Crystal, Space group, Functional, Result, measured
hexagonal Sc3In, P63/mmc, vdW-DF3-opt2, lattice parameter a 6.346 Å; c 5.165 Å, "a = 6.42, c = 5.18 Å (X-ray diffraction)"
B2 ruthenium aluminide, -, r2SCAN+D4, lattice parameter a 2.975 Å, a = 2.992 Å (quoted from Fleischer et al.)
KNbO3 (potassium niobate), "Pm-3m, no. 221", DFT (r2SCAN), lattice parameter a 3.996 Å, a = 4.021 Å (cubic perovskite)
CaC2-type cerium dicarbide, -, BLYP, lattice parameter a 3.883 Å; c 6.433 Å, "a = 3.875, c = 6.477 Å (CaC2 type, 5 K, neutron diffraction)"
galenobismutite (PbBi2S4), -, OFR2, lattice parameter a 11.703 Å; unit-cell parameter b 4.061 Å; c 14.498 Å, "a = 11.742, b = 4.081, c = 14.522 Å (diffraction, on the paper's own axes)"
Cs3Bi2I6Cl3, P-3m1, r2SCAN+D4, lattice parameter a 8.291 Å; c 10.026 Å, "a = 8.244, c = 10.034 Å (trigonal layered <111> halide perovskite, 300 K, synchrotron powder XRD refinement)"
Gd(NO3)(OH)2, P21, DFT (PBEsol), lattice parameter a 6.310 Å; unit-cell parameter b 3.698 Å; c 7.672 Å; lattice angle β 96.05 deg, -
C15 LuFe2, "Fd-3m, no. 227", HSEsol, lattice parameter a 7.325 Å, a = 7.217 Å
D022 VNi3, "I4/mmm, no. 139", DFT (PBEsol), lattice parameter a 3.480 Å; c 7.109 Å, "a = 3.522, c = 7.184 Å (diffraction)"
celestite (strontium sulfate), -, DFT (r2SCAN), lattice parameter a 8.361 Å; unit-cell parameter b 5.353 Å; c 6.884 Å, "a = 8.354, b = 5.346, c = 6.867 Å (single crystal, single-crystal X-ray diffraction, on the paper's own axes)"
wurtzite zinc sulfide, "P6_3mc, no. 186", DFT (r2SCAN), lattice parameter a 3.809 Å; c 6.248 Å, "a = 3.823, c = 6.256 Å (2H wurtzite, pure end member of linear composition fit)"
LiSrAl3N4, P-1, revPBE, lattice parameter a 5.917 Å; unit-cell parameter b 7.577 Å; c 10.049 Å; α 83.68 deg; lattice angle β 76.84 deg; lattice angle γ 79.61 deg, -
scheelite-type barium molybdate, "I4_1/a, no. 88", revPBE+D3, lattice parameter a 5.634 Å; c 12.838 Å, "a = 5.608, c = 12.702 Å (tetragonal, solid-state reaction at 900 C for 15 h, powder XRD)"
RbC8, Fddd, HSEsol, lattice parameter a 4.933 Å; unit-cell parameter b 8.544 Å; c 22.103 Å, "a = 4.94, c = 22.73 Å (KC8 type, on the paper's own axes)"
D022 TaAl3, I4/mmm, rVV10, lattice parameter a 3.862 Å; c 8.582 Å, "a = 3.839, c = 8.535 Å (D022)"
gadolinium aluminate perovskite, "Pnma, no. 62", hybrid DFT (HSE06), lattice parameter a 5.313 Å; unit-cell parameter b 7.436 Å; c 5.237 Å, "a = 5.29, b = 7.44, c = 5.25 Å (powder XRD, on the paper's own axes)"
Ba3 Cl1 In1 S4, "I4/mcm, no. 140", hybrid DFT (HSE06), lattice parameter a 8.406 Å; c 14.459 Å, "a = 8.361, c = 14.381 Å (296 K, diffraction)"
RuO2 (ruthenium dioxide), "Pa-3, no. 205", LAK, lattice parameter a 4.928 Å, a = 4.859 Å (time-of-flight neutron powder diffraction)
TlGaTe2 (thallium gallium telluride), "I4/mcm, no. 140", vdW-DF3-opt2, lattice parameter a 8.438 Å; c 6.872 Å, a = 8.429 Å
rutile iridium oxide, -, vdW-DF-cx, lattice parameter a 4.482 Å; c 3.166 Å, "a = 4.498, c = 3.154 Å (tetragonal)"
Cu2 O2 Sr1, "I4_1/amd, no. 141", DFT-LDA, lattice parameter a 5.328 Å; c 9.653 Å, "a = 5.48 Å (single crystal, X-ray diffraction)"
Eu1 K1 P1 Se4, "P2_1/m, no. 11", DFT (r2SCAN), lattice parameter a 6.891 Å; unit-cell parameter b 6.961 Å; c 9.059 Å; lattice angle β 107.33 deg, "a = 6.847, b = 6.952, c = 9.044 Å (crystal structure refinement, on the paper's own axes)"
B6 Br1 K3 O10, "R3m, no. 160", revPBE+D3, lattice parameter a 10.197 Å; c 8.861 Å, "a = 10.115, c = 8.859 Å (single crystal)"
MnI2, P-3m1, DFT (r2SCAN), lattice parameter a 4.157 Å; c 7.127 Å, "a = 4.16, c = 6.82 Å (CdI2 type)"
Na2SO3, P-3, DFT (PBEsol), lattice parameter a 5.470 Å, "a = 5.459, c = 6.165 Å"
CaZnOS (calcium zinc oxysulfide), "P6_3mc, no. 186", revPBE+D3, lattice parameter a 3.727 Å; c 11.303 Å, a = 3.757 Å (hexagonal)
matlockite-type barium fluorochloride, "P4/nmm, no. 129", RPBE, lattice parameter a 4.521 Å; c 7.495 Å, "a = 4.38, c = 7.23 Å (E01 type, X-ray diffraction)"
CoP3 (cobalt triphosphide), "Im-3, no. 204", BLYP, lattice parameter a 7.882 Å, "a = 7.702 Å (skutterudite, 298 K)"
ThOSe, P4/nmm, DFT (PBEsol), lattice parameter a 3.996 Å; c 6.988 Å, "a = 4.038, c = 7.019 Å (PbFCl type, X-ray diffraction)"
TmAu3, Pmmn, DFT (PBE), lattice parameter a 5.004 Å; unit-cell parameter b 6.117 Å; c 5.135 Å, "a = 5.068, b = 6.03, c = 4.93 Å (diffraction, on the paper's own axes)"
α-iron tetraphosphide, "P2_1/c, no. 14", r2SCAN+D3, lattice parameter a 4.590 Å; unit-cell parameter b 13.570 Å; c 6.957 Å; lattice angle β 101.56 deg, -
rhombohedral lithium niobate, "R3c, no. 161", rVV10, lattice parameter a 5.184 Å; c 14.017 Å, "a = 5.148, c = 13.863 Å (297 K)"